Formula  Symmetry  System  Method  Remark  Result  expt.
ordered Sn$_{0.5}$Ge$_{0.5}$S$_{0.5}$Se$_{0.5}$  -  isolated sheet, +1% uniaxial strain along the shortest lattice vector  WC  doubtful: the k-points may have missed a band edge, or a crossing of bands  electron affinity 3.74 eV  -
Mg2AuAg  Fm-3m  -  DFT-LDA  -  cell volume per atom 16.7 A^3/atom  -
ordered In$_{0.5}$Sc$_{0.25}$Al$_{0.25}$N  I$\bar{4}$, #82  -  MACE-MPA-0 (machine-learned potential)  -  heat of formation -0.72 eV/atom  -
trigonal Te  P3121  +1.5% biaxial strain in the (11-20) plane  PBE+D3(BJ)  -  computed energy gap 0.00 eV  unstrained Te (P3121): band gap = 0.33 eV
ordered Si$_{2.25}$Ge$_{0.75}$N$_{4}$  P1, #1  under biaxial strain of -1.5% in the (100) plane, other dimensions fixed  GGA-PBE  -  average nearest-neighbor distance ⟨d$_{NN}$⟩ 1.737 angstrom; minimum first-shell distance around N 1.709 angstrom; distance from N to its farthest first-shell neighbor 1.851 angstrom  -
HgZn2SeTe2  P3m1  at 2 GPa  GGA-PBEsol  -  cell volume per atom 27.2 A^3/atom  -
CuPt$_{7}$  Fm$\bar{3}$m, #225  -1% [110] uniaxial strain  GFN1-xTB (tight binding)  -  E$_{strained}$ − E$_{unstrained}$ 0.112 meV/atom; uniaxial stress (tension positive) -0.393 GPa  -
Pb$_{2}$TiRuO$_{6}$  P4/mmm, #123  -  r²SCAN  doubtful  heat of formation -1.82 eV/atom  -
CoPd3Cu2Sn6  P-3m1  -  GGA-PBE  doubtful: the average over energy may be far from the value at the Fermi level itself, and can even change the other way  near-Fermi-level density of states (DOS, window half-width ≈ 0.4 eV) 0.504 states/eV per atom  -
Ni$_{3}$Fe  R$\bar{3}$m, #166  -  r²SCAN  -  total magnetic moment per atom 1.20 μ_B/atom  Ni3Fe (Cu3Au type, Pm-3m): saturation moment per atom = 1.2 μB (0 K, ordered state)
CdZnTe2  P3m1  +2% biaxial strain in the (0001) plane  r²SCAN  -  cell length a 4.549 angstrom; cell parameter along the c axis 7.306 angstrom; theoretical density 5.492 g/cc; average nearest-neighbor distance ⟨d$_{NN}$⟩ 2.718 angstrom; minimum first-shell distance around Te 2.655 angstrom; distance from Te to its farthest first-shell neighbor 2.837 angstrom  -
Al$_{5}$NP$_{2}$As$_{2}$  R3m, #160  -  PET-OMAD-S (machine-learned potential)  -  Voigt–Reuss–Hill shear modulus 30.97 GPa; isotropic Young's modulus in the Voigt–Reuss–Hill (VRH) scheme 82.85 GPa; single-crystal elastic constant C11 120.0 GPa; single-crystal elastic constant C12 76.18 GPa; single-crystal elastic constant C13 50.01 GPa; single-crystal elastic constant C33 174.6 GPa  -